As measured, Li2CO3 (C2/c) has a formation enthalpy of -1215.9 kJ/mol (298 K). SevenNet-0 (machine-learned potential) predicts that monoclinic dilithium carbonate (Li₂CO₃) in C2/m has an energy of formation of -1.85 eV/atom. DFT-PBEsol predicts that monoclinic ordered Ta₀.₅Nb₀.₅C in Cm has a density of states within about 0.4 eV of the Fermi level of 0.336 states/eV per atom. Measurements on unstrained Mo2N (I41/amd) find a volume of 11.76 Å³/atom (diffraction). DFT-PBEsol predicts that tetragonal dimolybdenum nitride (-1.5% biaxial strain in the (001) plane) has a volume of 11.6 Å³/atom. In experiments on Sb (Pm-3m), the volume is 31.55 Å³/atom (diffraction). DFT (LDA) predicts that cubic elemental antimony (Sb) in Pm-3m has a volume of 28.4 Å³/atom. When Ni3Fe (Pm-3m) is measured, the saturation moment per atom is 1.2 μB (Cu3Au type, 0 K, ordered state). SCAN predicts that L12 Ni₃Fe in Pm-3m has a net moment of 1.33 μB/atom. PET-OMat-S (machine-learned potential) predicts that orthorhombic Na₄Co₄PAs₃ in Pmm2 (remark: without LO-TO splitting) has a top optical phonon of 359 cm-1. DFT-PBE predicts that orthorhombic VMn₃O₈ in Pmmm (+0.5% biaxial strain in the (010) plane) has a longest distance from O to its first shell of neighbours of 1.944 Å and a strain normal to the (010) plane of -0.164 %. DFT-PBE predicts that rhombohedral ScVC₂ in R-3m (+2.4% biaxial strain in the (10-10) plane) has a strain normal to the (10-10) plane of -1.452 %.